## GaOBr (Pmmn, no. 59)
r2SCAN+rVV10 results
mass per unit volume: 5.23 g/cc
energy relative to competing phases: 54 meV per atom
cohesive energy E$_{c}$: 4.00 eV atom⁻¹

## Ba2NdCu3O6 (P4/mmm, no. 123)
r²SCAN results
remark: 4f moments left out
highest magnetic moment on any atom: 0.50 Bohr magnetons
magnetisation μ$_{0M}$: 0.00 T
absolute value of the spin polarization at E$_{F}$: 0.0 %
magnetic energy difference ΔE = E$_{other}$ − E$_{FM}$ (lowest-energy other order): -61 meV per magnetic atom
experimental value: ordered moment 0.76 μB (for Nd, along c, 0 K)

## hexagonal MgB$_{2}$
r²SCAN results
volume: 9.5 A^3/atom
experimental value: volume 9.68 Å³/atom (diffraction)

## BaCeN$_{2}$ (P6$_{3}$/mmc, no. 194)
r²SCAN results
magnetization M: 0.00 μB/atom

## Sn in Al30Ga18N48 at +1% strain
HSE (32% exact exchange) with Kumagai-Oba charge correction results
(+/−) transition level depth: 0.406 eV
effective correlation energy U: -0.364 eV

## ScIr$_{2}$B$_{2}$ (111) surface (Fddd, no. 70)
PET-MAD, on a structure that it relaxed and DFT didn't results
ΔE$_{ads}$ of C* (MLFF energy, MLFF-optimised geometry): 1.97 eV

## ErRhIn$_{5}$ (P4/mmm, no. 123)
r²SCAN results
E$_{form}$: -0.52 eV atom⁻¹

## ZrSnSe$_{3}$ (Pnma, no. 62)
HSE06 results
theoretical band-gap energy: 1.19 eV
experimental value: band gap 1.0 eV (orthorhombic needle-like phase, single crystal, 300 K, spectroscopic ellipsometry)

## Ag$_{11}$Sb (10$\bar{1}$1) surface (P$\bar{3}$m1, no. 164)
r²SCAN results
vacuum work function: 4.23 eV

## BaZnSbF (P4/nmm, no. 129)
r2SCAN+rVV10 results
volume: 23.7 A^3/atom
experimental value: volume 24.08 Å³/atom (293 K, diffraction)

## SmLu$_{2}$Pd$_{2}$ (R$\bar{3}$, no. 148)
r²SCAN results
E$_{form}$: -0.71 eV atom⁻¹

## SrRu$_{2}$Si$_{2}$ (I4/mmm, no. 139)
GGA-PBE results
mass per unit volume: 6.22 g/cc
cohesive energy E$_{c}$: 5.51 eV atom⁻¹
DOS(E$_{F}$): 0.39 per eV per atom

## TbIr2B2 (Fddd, no. 70)
r²SCAN results
mass per unit volume: 12.88 g/cc
energy relative to competing phases: -31 meV per atom
DOS(E$_{F}$): 0.41 per eV per atom

## FeAsO$_{4}$ (C222$_{1}$, no. 20)
r2SCAN+U results
E$_{form}$: -1.50 eV atom⁻¹
experimental value: FeAsO4 (P21/c): formation enthalpy -899 kJ/mol (298.15 K, calorimetry)

## RbRh$_{2}$As$_{2}$ (001) surface (I4/mmm, no. 139)
r2SCAN+rVV10 results
vacuum work function: 1.60 eV

## Ba$_{2}$H$_{2}$Te (P$\bar{3}$m1, no. 164)
HSE06 results
theoretical minimum direct band gap: 2.90 eV

## Pt/Os(0001) at 300 °C and 100 Pa
PBE results
remark: counted from water less hydrogen
energy of O(ads): 1.82 eV

## rock-salt YS (Fm$\bar{3}$m, no. 225)
r2SCAN+rVV10 results
magnetization M: 0.00 μB/atom

## Ga2AlP3 (Cmc21)
r²SCAN results
volume: 20.4 A^3/atom

## LiCaH$_{3}$ (I4/mcm, no. 140)
r²SCAN results
volume: 9.6 A^3/atom

## La$_{2}$MoO$_{6}$ (I$\bar{4}$2m, no. 121)
r²SCAN results
volume: 16.6 A^3/atom
experimental value: volume 14.85 Å³/atom (diffraction)

## KBiF4 (I41/amd)
HSE06 results
theoretical minimum direct band gap: 6.22 eV

## Ba$_{2}$Cu$_{3}$Si (20$\bar{2}$1) surface (P6/mmm, no. 191)
r²SCAN results
γ$_{surf}$: 0.58 J/m^2

## vacancy-ordered double perovskite Cs$_{2}$TeI$_{6}$
HSE06 results
theoretical band-gap energy: 1.77 eV
experimental value: optical gap 1.52 eV (optical)